DFT results

- Sc₃PdGa₂ [P4/mmm]: DFT-PBEsol lowest zone-centre optic mode frequency (negative when imaginary) 90.10 cm^-1
- Nb₆PtGa [Pm3̄]: PET-OMat-S (machine-learned potential) lowest zone-centre optic mode frequency (negative when imaginary) 92.02 cm^-1
- Au₃Al [P4/mmm]: DFT-PBEsol lowest zone-centre optic mode frequency (negative when imaginary) 41.70 cm^-1
- magnesium hexafluorozirconate [R3̄]: DFT-HSE06 lowest zone-centre optic mode frequency (negative when imaginary) 31.97 cm^-1
- TiRu₂Al₃ [P4/mmm], in the TiCo₂Al₃ lattice: HISS DOS within ~0.2 eV of EF 0.406 states/eV per atom
- RaMgPH [P3m1], -0.5% (0001) biaxial strain: DFT-PBEsol lowest zone-centre optic mode frequency (negative when imaginary) 124.7 cm^-1, average ε∞ 7.936, directionally averaged long-wavelength refractive index 2.817, signed birefringence (nε − nω) -0.076
- FeBe₃ [P4/mmm], uniaxial [110] strain of +0.8%: DFT-HSE06 (remark: not the ground state; doubtful: it relaxed to a cell whose proportions differ from the given one's by over 8%) mean atomic volume 8.8 Å³/atom
- LuHTeSe [Pm], in the YHTeSe lattice: PET-MAD-S 1.6+D3(BJ) (machine-learned potential) (remark: without LO-TO splitting) ω_max(Γ) 2380 cm^-1
- La₃YO [Pm3̄m]: DFT-HSE06 formation energy from the elements -1.16 eV per atom
- KTl₂InBr₄ [P2/m]: DFT-r2SCAN a-axis length 8.146 Å, b 4.697 Å, unit cell dimension c 8.159 Å, density ρ 4.975 g/cm3, average distance from each atom to its closest neighbor 3.310 Å, interaxial angle β in the conventional cell 109.3 °
- HfTiN₂O [I4mm]: LAK (remark: doubtful: it includes the strain energy of another functional's geometry) formation energy from the elements -2.36 eV per atom
- Zn₂SnPbSb₄ [I4̄]: SevenNet-l3i5 (machine-learned potential) bulk modulus B0 40 GPa
- scheelite-type scandium vanadate, -0.75% (001) biaxial strain: MS-B86bl mean atomic volume 10.7 Å³/atom [expt.: unstrained ScVO4 (I41/amd): volume = 11.72 Å³/atom (diffraction)]
- Cs₂ThCl₄IBr [Cm]: r²SCAN+D3(BJ)+SOC calculated band gap 4.02 eV
- IrRhAl₂ [Fm3̄m]: DFT-HSE06 DOS within ~0.2 eV of EF 0.208 states/eV per atom, ⟨vF⟩ 5.899 10⁵ m/s
- Nb₂CoIr₃ [R3̄m]: SevenNet-0 (machine-learned potential) formation energy from the elements -0.36 eV per atom